Computed values

AlGaZnSeS2Te [P1] / PBEsol (remark: without LO-TO splitting) / highest zone-center phonon frequency 424 cm⁻¹
AlSb [P63/mmc], +1% biaxial strain in the (0001) plane / LDA (remark: without LO-TO splitting) / highest zone-center phonon frequency 294 cm⁻¹ [measured: unstrained AlSb (F-43m): highest zone-centre phonon 319 cm⁻¹ (infrared reststrahlen reflectivity)]
WSSe [R3m] / GFN1-xTB (tight binding) (remark: doubtful: it relaxed to a cell whose proportions differ from the given one's by over 8%; without LO-TO splitting) / highest zone-center phonon frequency 418 cm⁻¹ [measured: WSSe (Janus 2H-type monolayer, P3m1): highest zone-centre phonon 423 cm⁻¹ (monolayer, 10 K, Raman)]
Si2CGe [P63mc] / PBEsol (remark: without LO-TO splitting) / highest zone-center phonon frequency 712 cm⁻¹